C4N2S2BrCl (Pnma): calculated and measured properties

Volume: experiment: 18.59 Å³/atom (100 K, diffraction) | calculated: r2SCAN+rVV10 18.04 Å³/atom